Computed values

| Crystal | Space group | System | Functional | Remark | Calculated lowest direct band-gap energy E_dir [eV] | observed |
|---|---|---|---|---|---|---|
| double perovskite Ba2CaTeO6 | - | at 3 GPa | r2SCAN+SOC | - | 4.392 | - |
| LuInPF | R3m | on the lattice of LuAgPF | optB88-vdW | - | 0.736 | - |
| ferroelectric LiNbO3 | - | +2% uniaxial strain along [11-20] | HSE06@PBE | - | 5.379 | unstrained LiNbO3 (R3c): smallest direct gap 4.0 eV (single crystal, 298 K, direct transition) |
| VO2 (vanadium oxide) | No. 26 | +4.5% biaxial strain in the (001) plane, other dimensions held | revTPSS | not the ground state | 0.568 | - |
| HfTiSi2O8 | No. 47 | -4.5% biaxial strain in the (010) plane | r2SCAN meta-GGA | - | 1.782 | - |
| Ga2AlAs3 | P3m1 | +3% biaxial strain in the (0001) plane | GW (G₀W₀@PBE) | - | 0.703 | - |
| Sr2AlTaS6 | C2/m | - | HSE06@PBE | - | 1.713 | - |
| zinc-blende InN | - | - | HSE06 hybrid DFT | - | 0.366 | band gap 0.61 eV (zincblende, direct) |
| Ge3Si | P-4m2 | - | DFT (PBEsol) | - | 0.442 | - |
| LaTaO4 (lanthanum tantalum oxide) | No. 119 | - | GW (G₀W₀@PBEsol) | - | 4.551 | - |
| WMoSi4 (tungsten molybdenum silicide) | No. 3 | +4.5% uniaxial strain along [100] | HSEsol | doubtful: the step to a band edge, which was taken from another method's bands, may not hold here | 0.866 | - |
| SnGeO4 | P21/c | -0.5% biaxial strain in the (001) plane | HSE06@PBE | - | 2.491 | - |
| CsCl-type CsBr | No. 221 | on the lattice of CsAu | GLLB-SC | - | 8.256 | unstrained CsBr (CsCl type, Pm-3m): band gap 7.3 eV (mostly low-temperature values) |
| Sn3ZnO4 (tin zinc oxide) | No. 25 | +3% biaxial strain in the (001) plane | PBE+D3 | - | 1.908 | - |
| SnSi9 (tin silicide) | No. 8 | - | HSE06@PBE | - | 1.106 | - |
| anti-K2NiF4-type Ba4As2O | - | +0.8% biaxial strain in the (100) plane | DFT (PBEsol) | - | 0.540 | - |
| Li8SiO6 | No. 185 | - | PBE0@PBE | - | 7.114 | - |
| SnPtS4 | - | sheet | HSE06 hybrid DFT | - | 2.700 | - |
| PbMgSSe | No. 156 | - | DFT (PBEsol) | - | 1.127 | - |
| monoclinic In2Ge2O7 | - | at 15 GPa | DFT-LDA | - | 2.477 | In2Ge2O7 (C2/m) at ambient pressure: band gap 4.43 eV |
| Ta2O5 | Cm | +1.5% shear strain between [010] and [001] | LAK | - | 3.797 | unstrained Ta2O5 (Amm2): band gap 4.0 eV (powder, diffuse reflectance) |
| GaAlN2 (gallium aluminum nitride) | No. 8 | +2% biaxial strain in the (100) plane | PBE0@PBE | - | 4.631 | - |
| ZnSnBr6 (zinc tin bromide) | - | free-standing 2D crystal, +1% biaxial strain in its plane | HSE06 hybrid DFT | - | 3.234 | - |
| BN | - | free-standing 2D crystal, +1.2% uniaxial strain along a shortest lattice vector | HSEsol | - | 6.030 | - |
| TlBiS2 (thallium bismuth sulfide) | No. 166 | - | GW (G₀W₀@PBEsol) | - | 0.821 | band gap 0.4 eV |
| Sn2TiS3Se3 | No. 156 | - | PBE0 | - | 1.781 | - |
| WSe2 (tungsten selenide) | - | free-standing 2D crystal, on the lattice of WS2 | DFT-LDA | - | 2.096 | - |
| Cu2GaAlO4 (copper gallium aluminum oxide) | No. 164 | - | HSE06 hybrid DFT | - | 3.982 | - |
| LaLuAl2O6 (lanthanum lutetium aluminum oxide) | No. 121 | +3.6% uniaxial strain along [001] | HSE06@PBE | - | 5.291 | - |
| Sn2STe | - | free-standing 2D crystal | DFT (PBE) | - | 0.673 | - |
| KInP2O7 | C2 | - | DFT (PBE) | - | 4.091 | - |
| BaMgTe2O7 | No. 40 | - | LAK | - | 2.991 | - |